HfTiN2 [Pmmn]; DFT (r2SCAN); calculated density: 9.942 g cm⁻³; mean nearest-neighbor separation: 2.162 Å; unit-cell edge length a: 3.115 Å; length of lattice vector b: 4.395 Å; c-axis lattice parameter: 6.206 Å; mean Ti-site bond distance (CN = 6): 2.189 Å
LiBSe₂ [I-42d]; hybrid DFT (HSE06); calculated density: 4.153 g cm⁻³; mean nearest-neighbor separation: 2.184 Å; unit-cell edge length a: 5.649 Å; c-axis lattice parameter: 8.806 Å; mean Li-site bond distance (CN = 4): 2.532 Å
RbTlLi₂Cd₂Te₄ [C222]; DFT-PBEsol; calculated density: 5.785 g cm⁻³; mean nearest-neighbor separation: 3.012 Å; unit-cell edge length a: 6.323 Å; length of lattice vector b: 14.92 Å; c-axis lattice parameter: 6.322 Å; mean Tl-site bond distance (CN = 8): 3.737 Å
Sr₃NiBi₂O₉ [P-3m1]; DFT (r2SCAN); calculated density: 7.127 g cm⁻³; mean nearest-neighbor separation: 2.169 Å; unit-cell edge length a: 5.769 Å; c-axis lattice parameter: 7.143 Å; mean Ni-site bond distance (CN = 6): 1.920 Å
U3O8 [P-31m]; DFT-PBEsol; calculated density: 9.541 g cm⁻³; mean nearest-neighbor separation: 2.118 Å; unit-cell edge length a: 6.401 Å; c-axis lattice parameter: 4.131 Å; smallest separation between any uranium atom and another atom: 2.065 Å [measured: a = 6.815, c = 4.136 Å (diffraction); U3O8 (Amm2): density 8390 kg/m³, or 8.39 g/cm³]
BaPbIrGe₂ [I4mm]; DFT (r2SCAN); calculated density: 9.513 g cm⁻³; mean nearest-neighbor separation: 2.743 Å; unit-cell edge length a: 4.708 Å; c-axis lattice parameter: 10.74 Å; mean Ir-site bond distance (CN = 5): 2.550 Å
ordered Na₂AuI₂.₅Cl₀.₅ [C2/m]; hybrid DFT (HSE06); calculated density: 5.114 g cm⁻³; mean nearest-neighbor separation: 2.872 Å; unit-cell edge length a: 7.972 Å; length of lattice vector b: 12.97 Å; c-axis lattice parameter: 7.940 Å; lattice parameter β (conventional cell): 113.9 deg
Pb3SeTe2 [P-3m1]; DFT (r2SCAN); calculated density: 8.018 g cm⁻³; mean nearest-neighbor separation: 3.185 Å; unit-cell edge length a: 4.536 Å; c-axis lattice parameter: 11.11 Å; mean Pb-site bond distance (CN = 6): 3.209 Å
SiH₄ (silane) [C2/c], at 2 GPa; HSE06+D3; calculated density: 1.031 g cm⁻³; mean nearest-neighbor separation: 1.477 Å; min. H–1NN distance: 1.476 Å; distance from hydrogen to the furthest atom in its first coordination sphere: 1.478 Å
TiPdGeSi [Pmn21]; DFT (r2SCAN); calculated density: 6.985 g cm⁻³; mean nearest-neighbor separation: 2.545 Å; unit-cell edge length a: 3.949 Å; length of lattice vector b: 5.974 Å; c-axis lattice parameter: 5.140 Å; mean Pd-site bond distance (CN = 11): 2.799 Å
Cu₂SO₄ (copper(I) sulfate) [P2/c]; r2SCAN+D3(BJ); calculated density: 4.239 g cm⁻³; mean nearest-neighbor separation: 1.614 Å; unit-cell edge length a: 4.776 Å; length of lattice vector b: 5.056 Å; c-axis lattice parameter: 8.213 Å; lattice parameter β (conventional cell): 118.2 deg [measured: Cu2SO4 (Fddd): density 3.605 g/cm³]
Ca₂Ni₃As [R-3m]; DFT (r2SCAN); calculated density: 5.772 g cm⁻³; mean nearest-neighbor separation: 2.679 Å; unit-cell edge length a: 5.191 Å; c-axis lattice parameter: 12.25 Å; mean Ca-site bond distance (CN = 16): 3.040 Å